We ran G0W0 from r²SCAN (with r²SCAN's spin-orbit coupling added) on SnTa2O6 (space group C2/c) and found that its calculated min. direct gap (G0W0, incl. SOC) is 3.74 eV and its calculated energy of the minimum direct gap above E_g in G₀W₀ with SO coupling is 0.03 eV.
When LiZrNiIn (space group F-43m) is calculated with r2SCAN, the rigidity modulus is 75 GPa and the Young modulus is 184 GPa.
When a (0001) slab of AgAu2 intermetallic (space group #164) (slab: large) is calculated with RPBE, the E_ads(O) from RPBE is 2.60 eV, the RPBE adsorption energy of OH is 1.44 eV and the RPBE-calculated ΔE_ads(O) − ΔE_ads(OH) is 1.16 eV.
We ran r2SCAN on Li7NiSn3 (space group R3m) and found that its mean atomic volume is 16.5 Å^3/atom.
We ran r2SCAN on Zr3Tl2B4 (zirconium thallium boride) (space group #187) and found that its net magnetization is 0.00 μB/atom.
When Th2Tc3CoSi4 (space group Ibam) is calculated with r2SCAN, the rigidity modulus is 67 GPa and the Young modulus is 176 GPa.
We ran r2SCAN on BeB2O4 (space group #9) and found that its rigidity modulus is 175 GPa and its Young modulus is 424 GPa.
We ran r2SCAN on PbTi2O6 (lead titanium oxide) (space group #12) and found that its hydrogenic donor binding energy is 12.6 meV, its donor Bohr radius is 17.9 Å and its effective static dielectric constant seen by a point charge is 31.4.
When Gd10Lu3Sc3O24 (gadolinium lutetium scandium oxide) (space group #146) is calculated with an estimate of Ce³⁺'s light (r²SCAN+U ΔSCF and a learned potential's force constants), the predicted Stokes shift ΔS of the Ce³⁺ activator is 0.54 eV and the estimated PL linewidth of each Ce(III) doublet component at T = 300 K is 316 meV.
When BaSnSi5N8 (space group #8) is calculated with HSE06, the calculated smallest direct gap is 4.81 eV, the calculated band gap with SOC is 4.60 eV, the mass per unit volume is 4.34 g/cm³ and the decomposition energy ΔE_d (compound minus competing phases) is 77 meV atom⁻¹.
When KLaAuAs (potassium lanthanum gold arsenide) (space group #123) is calculated with r²SCAN+rVV10, the K_0 is 43 GPa.
We ran the study of a defect in DD-RSH-CAM (with r²SCAN's lattice and size correction) on the H interstitial in thortveitite-type In2Si2O7 and found that its donor ionisation energy E_C − E_D calculated with DD-RSH-CAM is 0.37 eV, its defect acceptor level above the VBM (DD-RSH-CAM) is 6.18 eV, its deepest defect level from the nearest band edge (DD-RSH-CAM) is 0.37 eV and its ΔE_form(H_i, q = +1, E_F = E_VBM) from DD-RSH-CAM with a H2(g) reservoir is -3.68 eV.
We ran r2SCAN on Na4LiCu5O6F2 (space group #11) (remark: the magnetic order is undecided) and found that its net magnetization is 0.11 μB/atom.
When SeO2 (space group I4/m) is calculated with r²SCAN+rVV10, the K_0 is 15 GPa.
We ran r²SCAN+U on the H interstitial in Ni3MnO4 (nickel manganese oxide) (space group #221) and found that its single-atom hydrogen binding energy in the host is -2.02 eV, its ΔV_rel(H_i) is 5.1 Å^3 and its Δμ_tot of the cell upon incorporation of a single H atom is 1 μB.
When KCuRh2Se4 (space group R3m) is calculated with r²SCAN+rVV10, the K_0 is 77 GPa.